First-principles data

| Compound | Symmetry | System | Functional | Volume [Å3/atom] | lab value |
|---|---|---|---|---|---|
| antiperovskite Co3AlC | - | - | PET-OMat-S (machine-learned potential) | 10.3 | - |
| Li9Pb4 | P63/mmc | - | MACE-MPA-0 (machine-learned potential) | 20.5 | - |
| TaV3O8 | Cmmm | -0.8% isotropic strain within the (100) plane | PBEsol | 10.1 | - |
| SiC | P3m1 | - | PBEsol | 10.8 | SiC (24-layer polytype, R3m): volume = 10.37 Å³/atom (diffraction) |
| Ca2SnGeF8 | P4mm | at 1 GPa | LDA | 12.8 | - |
| ordered Ga0.5Al1.5O3 | R3 | +2.4% isotropic strain within the (0001) plane | CHGNet 0.3.0 (machine-learned potential) | 9.3 | - |
| NbSi4C5 | I-4m2 | - | PET-OMat-S (machine-learned potential) | 11.3 | - |
| Zr6CN5 | P2/m | uniaxial strain ε = +2.4% along [100] | PET-OMat-S (machine-learned potential) | 12.4 | - |
| Ti3W9Al4 | C2 | - | EAM (force field) | 17.1 | - |
| ordered In0.25Ga0.5Al0.25Se | P3m1 | - | vdW-DF-cx | 25.7 | - |
| rock-salt LaTe | Fm-3m | - | PBE | 34.1 | volume = 33.22 Å³/atom (diffraction) |
| BiRuFe2O6 | R3 | - | PBE | 11.9 | - |
| Ti8C5 | R-3m | +0.5% isotropic strain within the (11-20) plane | PET-OMat-S (machine-learned potential) | 12.5 | - |
| MnSnO3 | R3c | at 2.5 GPa | MACE-MPA-0 (machine-learned potential) | 12.2 | MnSnO3 (R-3) at ambient pressure: volume = 12.02 Å³/atom (diffraction) |
| CsRbZrF6 | P3m1 | - | PBE | 19.9 | - |
| InScO3 | P3m1 | -1.2% biaxial strain in the (11-20) plane | PBEsol | 11.5 | - |
| In6GaSbAs6 | R3m | - | MACE-MPA-0 (machine-learned potential) | 29.7 | - |
| rock salt ZrN | - | uniaxial strain ε = -2.4% along [110] | r2SCAN | 11.9 | unstrained ZrN (Fm-3m): volume = 11.99 Å³/atom (diffraction) |
| NbSe2Br2 | C2/m | +2.4% biaxial strain in the (001) plane | PBE+D3(BJ) | 26.0 | unstrained NbSe2Br2 (C2/m): volume = 25.58 Å³/atom (293 K, diffraction) |
| Si | - | - | PBE | 20.5 | volume = 20.02 Å³/atom (300 K, diffraction) |
| ordered Mg0.25Zn0.75Te | Amm2 | - | PBE+D3(BJ) | 29.5 | - |
| GeSi3 | R3m | - | Tersoff (force field) | 20.6 | - |
| NbMoReWS8 | Pmm2 | - | PBE+D3(BJ) | 17.2 | - |
| ordered Hf0.25Zr0.25Ti0.5Mo2 | P3m1 | - | PET-OMat-S (machine-learned potential) | 17.6 | - |
| ordered Hf0.25Ti0.75N | C2/m | -1.2% isotropic strain within the (100) plane | PBE | 10.0 | - |
| Li2AgHF2 | P-3m1 | -1.5% isotropic strain within the (0001) plane | PET-MAD-S 1.6 (machine-learned potential) | 9.8 | - |
| RuWCN | P63mc | - | AM05 | 10.2 | - |
| Ho2Mn12Sb3P4 | P-6 | - | PBE | 14.8 | - |
| Ni2Al5 | I4/mmm | uniaxial strain ε = +1.2% along [110] | LDA | 13.5 | - |
| Au | - | - | revPBE | 18.2 | volume = 16.96 Å³/atom (diffraction) |
| ordered Ge0.9Si0.1 | R3m | uniaxial strain ε = +2% along [11-20] | LDA | 22.1 | - |
| MnFeGa2F10 | C2/m | -1.5% isotropic strain within the (001) plane | MACE-MPA-0 (machine-learned potential) | 13.4 | - |